Formula & Symmetry & Case & Theory & Remark & Result & measured \\
\hline
rhombohedral Ca₂Hg₃Si & R-3m & - & DFT (PBE) & - & volume per atom 24.4 Å^3/atom & - \\
CaMn2Sb2 & P-3m1 & -2.4% biaxial strain in the (0001) plane & BLYP & - & maximum spin magnetic moment on a single atom 3.934 μB; strain energy per atom 8.035 meV per atom; average in-plane normal stress (+ tensile, − compressive) -1.912 GPa & unstrained CaMn2Sb2 (trigonal CaAl2Si2-type, P-3m1): ordered moment 2.8 μB (for Mn, neutron diffraction) \\
monoclinic In₂Ga₂N₃Sb & Pm & - & DFT (PBE) & - & density of states within about 0.2 eV of the Fermi energy 0.148 states/eV per atom & - \\
monoclinic In₂TeS & P2₁/m & - & DFT (PBEsol) & - & formation energy -0.33 eV/atom & - \\
orthorhombic WMo & Imma & ε_[010] = +2.4%, uniaxial & EAM (force field) & - & strain energy per atom 9.993 meV per atom; uniaxial stress (tension positive) 8.455 GPa & - \\
InAlSb2 & P-4m2 & +1% uniaxial strain along [100] & GW (G0W0 from LDA) & - & calculated band gap 0.91 eV & - \\
trigonal Ni₂NBr & P3m1 & at a pressure of 20 GPa & PET-MAD-S 1.6 (machine-learned potential) & - & volume per atom 12.3 Å^3/atom & - \\
Zr2Fe3Ge & P63/mmc & +2% uniaxial strain along [0001] & DFT (PBE) & - & magnetization M 0.69 μ_B/atom & - \\
rhombohedral PbCdS₂ & R-3m & - & DFT-LDA & without LO-TO splitting & maximum zone-center phonon frequency (no LO-TO splitting) 260 cm^-1 & - \\
orthorhombic Ag₄Fe₂O₅ & Fddd & - & r2SCAN meta-GGA & - & magnetization M 0.00 μ_B/atom & - \\
orthorhombic HfZr₂N₃ & Cmmm & - & DFT (PBEsol) & - & formation energy -1.97 eV/atom & - \\
hexagonal In₂GaAlO₆ & P-6m2 & (0001) in-plane biaxial strain of -1.5% & DFT (PBE) & - & strain energy per atom 5.271 meV per atom; average in-plane normal stress (+ tensile, − compressive) -4.847 GPa & - \\
EuGe2-type CaSi₂ & - & (11-20) in-plane biaxial strain of -1.5% & DFT (PBEsol) & doubtful & strain energy per atom 3.883 meV per atom & - \\
trigonal Cd₇ZnSe₈ & P3m1 & - & PET-OMat-S (machine-learned potential) & - & Hill shear modulus 15.93 GPa; Young's modulus E in the Hill approximation 42.80 GPa; elastic stiffness coefficient c11 66.51 GPa; elastic stiffness coefficient c12 36.89 GPa; elastic stiffness coefficient c13 31.31 GPa; elastic stiffness coefficient c33 78.44 GPa & - \\
orthorhombic TiWO₅ & Pmn2₁ & shear strain of +2.4% between the [100] and [001] directions & PET-OMat-S (machine-learned potential) & - & strain energy per atom 0.485 meV per atom; stress in shear 0.467 GPa & - \\
monoclinic SnGe₄C & P2₁ & - & r2SCAN meta-GGA & - & volume per atom 20.0 Å^3/atom & - \\
Hg6S2Se3Te & P3m1 & +2% biaxial strain in the (0001) plane, other dimensions held & DFT (PBEsol) & - & calculated band gap 0.00 eV & - \\
tetragonal BaCaMn₂Bi₄ & P4mm & (100) in-plane biaxial strain of +1% & SevenNet-l3i5 (machine-learned potential) & not the ground state & strain energy per atom 0.907 meV per atom; average in-plane normal stress (+ tensile, − compressive) 0.467 GPa & - \\
tetragonal CsLaMnO₄ & P4/nmm & - & PBE+U & - & lattice constant a 3.910 Å; cell parameter along the c axis 14.98 Å & - \\
orthorhombic TiRuSi & Pnma & shear strain of +4.5% between the [001] and [010] directions & DFT (PBEsol) & - & density of states within about 0.4 eV of the Fermi energy 0.628 states/eV per atom & - \\
Ti2ZrCN2 & I4/mmm & -1.5% biaxial strain in the (110) plane & SevenNet-0 (machine-learned potential) & - & volume per atom 10.7 Å^3/atom & - \\
orthorhombic AuCdIn₈ & C222 & - & DFT (PBEsol) & - & volume per atom 24.8 Å^3/atom & - \\
trigonal Sc₂Ge₂Se₅ & P-3m1 & - & rev-vdW-DF2 & - & electron band mass 0.24 m₀ & - \\
tetragonal HfZr₂GeO₈ & P-4m2 & - & GLLB-SC & - & electron band mass 0.46 m₀ & - \\
orthorhombic Li₂SiO₃ & Cmc2₁ & (001) in-plane biaxial strain of -2.4% & r2SCAN meta-GGA & - & distance from O to its farthest first-shell neighbor 1.685 Å; strain perpendicular to the (001) plane 1.701 % & - \\
Ca5Mn17Sn8 & Amm2 & - & DFT (PBE) & - & magnetization M 0.78 μ_B/atom & - \\
β-NiZn & Pm-3m & - & DFT (PBEsol) & - & density 9.005 g/cc; average nearest-neighbor distance 2.459 Å; lattice constant a 2.839 Å; average distance from the Ni site to its 8 nearest neighbors 2.459 Å & a = 2.91 Å (CsCl type) \\
rhombohedral LaBiAl₂O₆ & R3 & - & DFT-LDA & - & calculated band gap 2.92 eV & - \\
cubic TaAs & F-43m & - & r2SCAN meta-GGA & - & volume per atom 23.9 Å^3/atom & - \\
MgPtAs2 & R3m & - & r2SCAN meta-GGA & - & density of states within about 0.2 eV of the Fermi energy 0.537 states/eV per atom; Fermi velocity averaged over the Fermi surface 4.742 10⁵ m/s & - \\
trigonal PbSi₅Ge₆ & P3m1 & [0001] axis strained by +2%, remaining dimensions unchanged & DFT (PBE) & - & density of states within about 0.4 eV of the Fermi energy 0.139 states/eV per atom; strain energy per atom 3.196 meV per atom; uniaxial stress (tension positive) 2.264 GPa & - \\
monoclinic Mg₂GeO₂S₂ & Cm & (001) in-plane biaxial strain of +1.2% & MACE-MPA-0 (machine-learned potential) & - & volume per atom 16.0 Å^3/atom & - \\